DFT results

| Compound | Symmetry | Method | Theoretical minimum direct energy gap [eV] | experiment |
|---|---|---|---|---|
| Ba<sub>3</sub>Cu<sub>2</sub>O<sub>5</sub>S<sub>2</sub>Sc<sub>2</sub> | I4/mmm | hybrid DFT (HSE06) | 2.995 | band gap 3.27 eV (powder, diffuse reflectance) |
| AlScZnSe2Te2 | C2 | GW (G0W0 from HSE06) | 2.575 | - |
| SnI2 | Pnma | rev-vdW-DF2 | 1.950 | SnI2 (layered 2H-PbI2 type (1T) monolayer, P-3m1): band gap 2.94 eV (monolayer, film, scanning tunnelling spectroscopy) |
| cubic RuSe<sub>2</sub> | - | r2SCAN+D3(BJ) | 0.798 | - |